DFT results

| crystal | space group | system | functional | remark | result | expt. |
|---|---|---|---|---|---|---|
| rutile SnO2 | P42/mnm | +3% biaxial strain in the (001) plane, other dimensions held | PBE | - | direction-averaged in-plane stress σ$_{ip}$ (positive for tension) 8.398 GPa | - |
| WCu | Pmma | - | LDA | - | electronic density of states near the Fermi level (within about 0.2 eV) 0.607 states/eV per atom; average band velocity magnitude at E$_{F}$ 4.603 10⁵ m/s | - |
| LuTaS$_{2}$Se$_{2}$ | - | nanosheet, keeping the InTaS$_{2}$Se$_{2}$ lattice | PBE | - | average nearest-neighbor distance 2.549 Å; distance between the outermost atomic planes 2.957 Å; average Lu-site bond length (5 nearest neighbors) 2.731 Å | - |
| NbMoSe4 | Cm | +1.5% uniaxial strain along [100] | r²SCAN+D3(BJ) | - | V/N 21 Å³ per atom | - |
| Fe$_{2}$GaN$_{3}$ | Imm2 | biaxially strained by +2.4% in the (100) plane | r2SCAN | - | electronic density of states near the Fermi level (within about 0.2 eV) 0.536 states/eV per atom | - |
| TaNbW$_{2}$S$_{4}$Se$_{4}$ | P$\bar{6}$m2 | - | optB88-vdW | - | electronic density of states near the Fermi level (within about 0.4 eV) 0.408 states/eV per atom | - |
| MnFeTi$_{2}$O$_{6}$ | R3 | at p = 1.5 GPa | SevenNet-l3i5 (machine-learned potential) | - | V/N 11 Å³ per atom | - |
| AlB$_{2}$N$_{3}$ | P3m1 | - | WC | doubtful: it includes the strain energy of another functional's geometry | E$_{form}$ -0.7 eV per atom | - |
| CuIn$_{2}$Al$_{3}$O$_{8}$ | Cm | - | MACE-MPA-0 (machine-learned potential) | without LO-TO splitting | highest-frequency Γ mode without LO–TO splitting 710 cm^-1 | - |
| InAl5P2As4 | Pmm2 | +1.2% biaxial strain in the (010) plane | PBEsol | - | electron band mass 0.31 m_e | - |
| Si$_{3}$C$_{5}$ | P$\bar{4}$3m | (001) biaxial strain, ε$_{∥}$ = -2.25%, ε$_{⊥}$ = 0 | PBE+D3 | without LO-TO splitting | highest-frequency Γ mode without LO–TO splitting 943 cm^-1 | - |
| PtAgCuAl | Pmmm | - | PBEsol | - | E$_{form}$ -0.4 eV per atom | - |
| Ni$_{2}$CuSn | P3m1 | - | MACE-MPA-0 (machine-learned potential) | without LO-TO splitting | highest-frequency Γ mode without LO–TO splitting 215 cm^-1 | - |
| ScInGa$_{2}$O$_{6}$ | P$\bar{3}$m1 | biaxially strained by -3% in the (10$\bar{1}$0) plane | PBE | - | V/N 11 Å³ per atom | - |
| CuPt-ordered Ga2PAs | R3m | - | GFN1-xTB (tight binding) | - | elastic stiffness c44 30.70 GPa; ν$_{VRH}$ 0.269; Vickers hardness (empirical model) 5.186 GPa; polycrystalline P-wave velocity 4.973 km s⁻¹; v$_{t}$ (polycrystal) 2.794 km s⁻¹; Θ$_{D}$ (elastic) 324.8 K | - |
| ordered Mg$_{0.2}$Zn$_{0.8}$O | R3m | at p = 10 GPa | r2SCAN | - | theoretical band gap E$_{g}$ 1.5 eV | Mg0.2Zn0.8O (wurtzite, P63mc): band gap 3.58 eV (film, 300 K, UV-Vis transmittance and reflectance) |
| MnCoV$_{4}$O$_{8}$ | I$\bar{4}$ | - | r2SCAN | - | net spin moment 0.0 μB per atom | - |
| Sr$_{2}$ZrTiO$_{6}$ | P4/mmm | - | PBE | doubtful | hole effective mass m$_{h}$* harmonically averaged over directions 1.312 m_e | - |
| Ni4SiGe3 | Pmn21 | +1.5% uniaxial strain along [001] | PBEsol | doubtful | energy difference ΔE with respect to the unstrained lattice 0.753 meV/atom | - |
| ScGe$_{2}$SbS$_{5}$ | - | nanosheet, ε$_{biax}$ = +0.5% in plane | PBEsol | doubtful | electron affinity 5.6 eV | - |
| BiBr$_{3}$ | P6$_{3}$22 | biaxially strained by -4.5% in the (0001) plane | LDA (VWN) | - | theoretical band gap E$_{g}$ 1.7 eV | - |
| Pb2TiRuO6 | Pmm2 | on the lattice of Ba2TiRuO6 | revTPSS | doubtful | spin polarization P close to the Fermi level 15.86 %; highest spin magnetic moment among all atomic sites 0.906 μB | - |
| murashkoite (FeP) | - | - | PBE | - | V/N 11 Å³ per atom | volume 11.80 Å³/atom (diffraction) |
| Pb$_{3}$MgNb$_{2}$O$_{9}$ | P$\bar{3}$m1 | - | revPBE | - | E$_{form}$ -2.0 eV per atom | - |
| GaAlO$_{3}$ | R32 | R32 configuration, 12% heteroatomic pairs | PBEsol | - | E$_{form}$ -2.5 eV per atom | - |
| Ti$_{3}$CN$_{2}$ | Immm | (010) biaxial strain, ε$_{∥}$ = +2.4%, ε$_{⊥}$ = 0 | PBEsol | - | electronic density of states near the Fermi level (within about 0.2 eV) 0.374 states/eV per atom; energy difference ΔE with respect to the unstrained lattice 22.73 meV/atom; direction-averaged in-plane stress σ$_{ip}$ (positive for tension) 15.15 GPa | - |
| Lu$_{2}$V$_{17}$C$_{3}$ | R$\bar{3}$m | - | PBE | - | V/N 14 Å³ per atom | - |
| Ru4CoNiAl6 | Cmmm | -1% biaxial strain in the (001) plane | MACE-MPA-0 (machine-learned potential) | - | energy difference ΔE with respect to the unstrained lattice 2.873 meV/atom; direction-averaged in-plane stress σ$_{ip}$ (positive for tension) -3.546 GPa | - |
| Mg2SnGeO6 | R3 | - | MACE-MPA-0 (machine-learned potential) | - | lowest optical phonon frequency at Γ (imaginary shown as negative) 193.9 cm^-1 | - |
| ordered Sn$_{0.5}$Ge$_{0.5}$Te | R$\bar{3}$m | biaxially strained by +1.6% in the (0001) plane | r2SCAN | - | V/N 30 Å³ per atom | - |
| SrCaHf$_{2}$O$_{6}$ | P4/mmm | - | PBEsol | - | E$_{form}$ -3.4 eV per atom | - |
| ordered Cd$_{0.5}$Zn$_{0.5}$O | P3m1 | biaxially strained by -1% in the (0001) plane | PET-OMat-S (machine-learned potential) | - | energy difference ΔE with respect to the unstrained lattice 1.342 meV/atom; direction-averaged in-plane stress σ$_{ip}$ (positive for tension) -1.483 GPa | - |